Simulation summary

Formula & Symmetry & Case & Method & Remark & Result & lab value \\
\hline
B11 TiAu & P4/nmm, #129 & Pb at the Ti position, site fraction 1/16 & HSE06 & - & electronic DOS in a window of about ±0.4 eV centered on the Fermi energy 0.395 states/eV per atom & - \\
Ta8Pd & I4/mmm & - & PET-OMat-S (machine-learned potential) & - & c$_{44}$ 62.66 GPa; Poisson's ratio ν$_H$ in the Hill approximation 0.373; polycrystalline longitudinal elastic wave velocity v$_l$ 4.053 km/s; transverse wave speed c$_T$ in a polycrystalline solid 1.823 km/s; θ$_D$ from elastic constants 234.0 K & - \\
intermetallic La$_2$Ni$_2$Ga(100) & Cmmm, #65 & film thickness 7.9 Å & HSE06 & - & calculated VBM–CBM gap 0.00 eV & - \\
disodium chromate(100) & I-42m, #121 & film thickness 5.5 Å & r²SCAN+rVV10 & - & CBM depth below vacuum 3.25 eV & - \\
ordered Cs$_{0.25}$Rb$_{0.75}$Au(10-10) & R-3m, #166 & film thickness 8.3 Å & PBEsol & - & CBM depth below vacuum 2.48 eV & - \\
Fr$_2$Pd$_3$Te$_4$ (francium palladium telluride) & Fmmm, #69 & (110)-oriented surface, film thickness 11.9 Å & PBEsol & - & ionization potential 3.43 eV & - \\
CoCu3Sn6 & P21/c & (001) surface, 4.6 Å film & r²SCAN+rVV10 & doubtful: it includes the strain energy of another functional's geometry & surface energy σ 0.91 J/m2 & - \\
Au2InSn3 & P-6m2 & neutral In-on-Au antisite (next to 1 Au, 1 In and 6 Sn), 36-atom cell & HSE06 & - & electronic DOS in a window of about ±0.4 eV centered on the Fermi energy 0.370 states/eV per atom & - \\
Ta$_2$NiGe (tantalum nickel germanide) & P2$_1$/m, #11 & (010)-oriented surface, film thickness 7.2 Å & HSE06 & - & vacuum work function 4.29 eV & - \\
willemite-II Si3N4 & I-43d & - & HSE06 & - & calculated widest band gap in the vicinity of the Fermi level 5.582 eV; calculated energy gap between occupied and unoccupied states 5.582 eV & Si3N4 (amorphous): band gap = 5.0 eV (stoichiometric) \\
cubic antiperovskite La$_3$AlN & - & - & r2SCAN & - & unit-cell edge length a 5.101 angstrom & a = 5.09 Å (X-ray diffraction) \\
K$_2$CoSnO$_4$ (potassium cobalt tin oxide) & I-4, #82 & neutral vacant Sn site, 32-atom host supercell & PBEsol+DMFT & - & largest lasting magnetic moment of any d shell in the paramagnetic regime 3.679 μ_B; largest instantaneous d-shell magnetic moment 3.718 μ_B & - \\
magnesium carbodiimide & Pnma, #62 & O at the N position (site 2 of 2), site fraction 1/16 & HSE06 & - & unit-cell edge length a 10.80 angstrom; cell length b 3.264 angstrom; lattice parameter c 4.817 angstrom; mean dopant–nearest-neighbour distance 1.301 angstrom; ΔV$_{atom}$/V$_{atom}$ -0.016 % & - \\
Cs$_2$KI$_3$ (cesium potassium iodide) & P-3m1, #164 & - & HSE06 & - & calculated VBM–CBM gap 4.81 eV & - \\
Ni$_7$Ge (nickel germanide) & Fm-3m, #225 & Al at the Ge position, site fraction 1/4 & PBEsol & doubtful: two programs disagree under PBEsol & net spin magnetization integrated over the cell 9.786 μ_B & - \\
Mo$_4$S$_2$Se$_3$Te$_3$ & P1, #1 & Bi at the Te position (site 2 of 3), site fraction 1/6 & r²SCAN+D3(BJ) & - & unit-cell edge length a 3.317 angstrom; cell length b 5.784 angstrom; lattice parameter c 13.99 angstrom; avg. dopant–NN distance (3 neighbors) 2.869 angstrom; ΔV$_{atom}$/V$_{atom}$ 0.179 % & - \\
YPt6Ga & P4/mmm & Li substituting for Ga, 1 in 4 & r2SCAN & - & unit-cell edge length a 4.027 angstrom; lattice parameter c 7.896 angstrom; avg. dopant–NN distance (12 neighbors) 2.759 angstrom; ΔV$_{atom}$/V$_{atom}$ -0.493 % & - \\
SrAgCrTe$_3$ (strontium silver chromium telluride) & P2$_1$/m, #11 & - & HSE06 & doubtful: it includes the strain energy of another functional's geometry & formation energy from the elements -0.86 eV/atom & - \\
ordered Mg$_{0.75}$Hg$_{0.25}$Te & P-43m, #215 & In at the Hg position, site fraction 1/4 & r²SCAN+D4 & doubtful & net spin magnetization integrated over the cell 0.481 μ_B; max. atomic spin moment m$_s$ 0.107 μ_B & - \\
intermetallic PtCu(110) & Pmc2$_1$, #26 & film thickness 11.4 Å & HSE06 & - & electronic DOS in a window of about ±0.2 eV centered on the Fermi energy 0.452 states/eV per atom & - \\
La2Zn3Al6 & P31m & Zr substituting for La, 1 in 6 & r2SCAN & - & unit-cell edge length a 7.714 angstrom; lattice parameter c 4.199 angstrom; avg. dopant–NN distance (15 neighbors) 3.245 angstrom; ΔV$_{atom}$/V$_{atom}$ -2.539 % & - \\
intermetallic MgZr$_2$(10-11) & C2/m, #12 & film thickness 5.5 Å & r2SCAN & - & vacuum work function 3.52 eV & - \\
La2RuNi3Si4 & P-4m2 & Cu substituting for Ni (4-fold site), 16.7% Cu & vdW-DF3-opt1 & - & electronic DOS in a window of about ±0.4 eV centered on the Fermi energy 0.537 states/eV per atom & - \\
CuTi$_2$Te$_4$ (copper titanium telluride) & I4$_1$/amd, #141 & - & r²SCAN+D3(BJ) & - & electronic DOS in a window of about ±0.4 eV centered on the Fermi energy 0.493 states/eV per atom; electron spin polarization in an energy window around E$_F$ 69.96 %; max. atomic spin moment m$_s$ 0.613 μ_B & - \\
Ag$_2$HgGeS$_3$Te & Cm, #8 & - & HSE06 & - & minimum interatomic distance 2.234 angstrom & - \\
YBiO$_2$Se & Cmcm, #63 & - & LDA & doubtful: it includes the strain energy of another functional's geometry & formation energy from the elements -2.29 eV/atom & - \\
(010)-oriented Rb2PdPtO4 surface & Amm2, orthorhombic & 7.3 Å thick layer & PBEsol & - & calculated VBM–CBM gap 0.00 eV & - \\
intermetallic Sc$_4$RhNi$_2$(0001) & R-3m, #166 & film thickness 7.2 Å & PBEsol & - & vacuum work function 2.65 eV & - \\
Sn$_2$Pb$_3$Se$_5$S & C2/m, #12 & - & r2SCAN & - & D$_{calc}$ 6.589 g/cm3; average distance from each atom to its closest neighbor 2.814 angstrom; unit-cell edge length a 13.47 angstrom; cell length b 5.967 angstrom; lattice parameter c 8.581 angstrom; lattice angle β of the conventional cell 110.0 deg & - \\
intermetallic V$_5$RuGa$_2$ & P-4m2, #115 & neutral Ga-on-vanadium antisite defect (site 1 of 2), 32 atoms per supercell, pure elements as reference & r2SCAN & - & E$_{form}$ 0.33 eV & - \\
Cd2ZnTe3 & C2 & (100) surface, 6.7 Å film & HSE06 & - & surface energy σ 0.26 J/m2 & - \\
MgGa$_2$SiN$_4$(100) & I-42m, #121 & film thickness 11.4 Å & r2SCAN & - & CBM depth below vacuum 5.63 eV & - \\